DFT results

At the DFT-PBEsol level, rhombohedral HfN (hafnium mononitride) [R-3m] shows a volume of 11 Å^3/atom. Experiment gives HfN (Fm-3m) a volume of 11.53 Å³/atom (diffraction).
According to DFT-r2SCAN, trigonal Cu20Zn3Be7O40 [P3m1] has a volume of 9 Å^3/atom.